Computed values

| Compound | Space group | Case | Theory | Remark | Result | measured |
|---|---|---|---|---|---|---|
| ReTiSe4 | P-6m2, hexagonal | - | PBE+D3(BJ) | - | calculated density 7.510 g/cc; average nearest-neighbor distance 2.534 angstrom; lattice constant a 3.397 angstrom; cell length c 12.17 angstrom; average distance from the Ti site to its 6 nearest neighbors 2.546 angstrom | - |
| GeSiO4 | Cmmm, orthorhombic | +2.4% uniaxial strain along [100] | HSE03 | - | computed minimum direct energy gap 4.288 eV | - |
| Al3Ga2YN6 | Cm, monoclinic | - | PBE | doubtful | harmonic average of the effective mass of holes over crystal directions 2.277 mₑ | - |
| AlGaAsSb | R3m, rhombohedral | - | PBEsol | - | electron band mass 0.08 mₑ | - |
| In2GaAs3 | Cmcm, orthorhombic | at 3 GPa | PBEsol | - | maximum distance from In to its first-shell neighbors 2.775 angstrom; change in cell volume -5.770 % | - |
| Co3HfB2 | P6/mmm, hexagonal | - | PBE | - | formation enthalpy -0.6 eV per atom | - |
| AlNi | R-3m, rhombohedral | +4.5% biaxial strain in the (0001) plane | MEAM (force field) | - | cell volume per atom 13 Å³ per atom | unstrained AlNi (Pm-3m): volume 11.96 Å³/atom (diffraction) |
| HfSiO4 | F-43m, cubic | - | PBE+rVV10L | - | electron band mass 0.64 mₑ | - |
| GaAu2BSi2 | P-6m2, hexagonal | - | PET-OMAD-S (machine-learned potential) | without LO-TO splitting | highest optical phonon frequency at Γ 494 1/cm | - |
| Ge2ScSb3Te4Se4 | Cm | - | PBE | doubtful: it includes the strain energy of another functional's geometry | formation enthalpy -0.3 eV per atom | - |
| Al3Ga4N7 | R3m, rhombohedral | - | PBEsol | - | cell volume per atom 11 Å³ per atom | - |
| SnSe | - | sheet | PBE | - | ionization potential 4.6 eV | - |
| cinnabar-type HgSe | - | +3% biaxial strain in the (10-10) plane | MACE-MPA-0 (machine-learned potential) | - | energy difference ΔE with respect to the unstrained lattice 1.517 meV atom⁻¹; average in-plane stress (σ_xx + σ_yy)/2 (tensile > 0) 0.365 GPa | - |
| ZrC | P63mc, hexagonal | started as P63mc (form 1) | PBE0@PBE | - | computed band gap 1.8 eV | - |
| LiNbO3-type TiZnO3 | - | - | PBEsol | - | formation enthalpy -2.4 eV per atom | TiZnO3 (R-3): formation enthalpy -309.1 kcal/mol (298 K) |
| AlAgSSe | R3m, rhombohedral | - | r2SCAN+D3(BJ) | - | lowest zone-center optical phonon frequency (negative if imaginary) 42.21 1/cm | - |
| CeCsO2 | P4/mmm, tetragonal | - | LDA | - | Fermi-surface average of v_F 1.139 10⁵ m/s; largest on-site spin moment 0.225 μB | - |
| Al3P2As | P-3m1, trigonal | +3% biaxial strain in the (0001) plane | GFN1-xTB (tight binding) | - | cell volume per atom 18 Å³ per atom | - |
| NiPtCoMn | Pmmm, orthorhombic | - | PBEsol | - | net magnetization 1.0 μB per atom | - |
| Pb2MgS2Se | Immm, orthorhombic | - | PBE | - | transverse elastic wave velocity in the polycrystal 1.820 km/s; θ_D from the mean sound velocity 207.8 K | - |
| SnGeSiS6 | Cc, monoclinic | - | PBE | - | electron band mass 0.57 mₑ | - |
| LaYCo4Cd4As4 | Pm | on the lattice of LaYCo4Au4As4 | PBE | - | near-Fermi-level density of states (DOS, window half-width ≈ 0.4 eV) 0.630 states/eV per atom | - |
| TaWVC3 | P3m1, trigonal | - | MS2 | - | computed band gap 0.0 eV | - |
| cubic perovskite ZrBaO3 | - | started as R3m | LDA | doubtful: it includes the strain energy of another functional's geometry | relative energy vs. the Pm-3m polymorph -0.05 meV atom⁻¹ | - |